Computed values

Compound & Symmetry & Case & Theory & Remark & Top optical phonon [cm⁻¹] & observed \\
\hline
Hf1 Zn4 Zr3 & Im-3m & - & MACE-MPA-0 (machine-learned potential) & without LO-TO splitting & 214 & - \\
K1 Na2 P1 & Pmmn & - & r2SCAN & without LO-TO splitting & 235 & - \\
strontium disulfide & I4/mcm & - & PET-OMAD-S (machine-learned potential) & without LO-TO splitting & 471 & SrS2 (C2/c): highest zone-centre phonon = 474 cm⁻¹ (nanostructure, Raman) \\
Ga3 In1 S2 Te2 & P3m1 & +2.25% shear deformation between [1-100] and [11-20] & rVV10 & without LO-TO splitting & 275 & - \\
lanthanum tantalate & P2/c & - & PBEsol & without LO-TO splitting & 778 & LaTaO4 (P21/c): highest zone-centre phonon = 832 cm⁻¹ (polycrystal, 97.5% dense, infrared reflectivity fit) \\
In1 O6 Sb1 Te1 & P312 & - & MACE-MPA-0 (machine-learned potential) & without LO-TO splitting & 637 & - \\
S1 Sb2 Se1 Te1 & P21/m & biaxially strained by +1% in the (010) plane & rVV10 & without LO-TO splitting & 241 & - \\
BaMnAs & P4/nmm & - & r2SCAN+D3(BJ) & doubtful: it relaxed to a cell whose proportions differ from the given one's by over 8%; without LO-TO splitting & 210 & - \\
WSnO4 & Pnna & +1.5% biaxial strain in the (001) plane, other dimensions held & PET-OMat-S (machine-learned potential) & without LO-TO splitting & 885 & unstrained WSnO4 (Pnna): highest zone-centre phonon = 778 cm⁻¹ (powder, micro-Raman spectroscopy) \\
AuInS2 & I-42d & on the lattice of AgInS2 & PBEsol & without LO-TO splitting & 299 & - \\
tellurium & P3121 & - & r2SCAN & without LO-TO splitting & 144 & highest zone-centre phonon = 140 cm⁻¹ (trigonal, 300 K, Raman scattering) \\
MnFeNiGa & F-43m & - & r2SCAN & without LO-TO splitting & 271 & - \\